First-principles data

Q: What does r2SCAN+D3(BJ) give for SI (Aea2) (in the SBr lattice)?
A: The calculated energy gap is 1.00 eV.

When unstrained MgTiO3 (R-3) is measured, the highest zone-centre phonon is 714 cm⁻¹ (powder, 293 K, Raman spectroscopy).
Task: estimate the PBE result for MgTiO3 (R3c) (in the MgSiO3 lattice) (remark: without LO-TO splitting).
Answer: highest optical phonon frequency at Γ 903 cm-1

Q: What does GFN1-xTB (tight binding) give for a sheet of Mo2SeS3 (+1.2% uniaxial strain along a shortest lattice vector)?
A: The conduction-band effective mass is 0.54 m_e.

As measured, HgTe (F-43m) has a volume of 33.50 Å³/atom (diffraction).
Task: estimate the r2SCAN result for HgTe (P6_3/mmc).
Answer: average volume per atom 36.5 Å3/atom

In experiments on unstrained GaAs (zincblende, F-43m), the hole mass is 0.45 m_e.
Q: What does PBEsol give for GaAs (under biaxial strain of -1% in the (001) plane)?
A: The hole effective mass mh* harmonically averaged over directions is 0.065 m_e, the strain energy Es is 1.659 meV atom⁻¹ and the mean in-plane stress (negative in compression) is -1.164 GPa.

Q: What does PBEsol give for Sn2Ge5Si (R3m) (-2% biaxial strain in the (0001) plane)?
A: The density of states within about 0.2 eV of the Fermi energy is 0.188 states/eV per atom.

Task: estimate the PBEsol result for WMoO6 (P4/nmm) (-1.5% biaxial strain in the (001) plane).
Answer: average volume per atom 13.8 Å3/atom

Task: estimate the PBEsol result for In2CS (P3m1) (remark: without LO-TO splitting).
Answer: highest optical phonon frequency at Γ 530 cm-1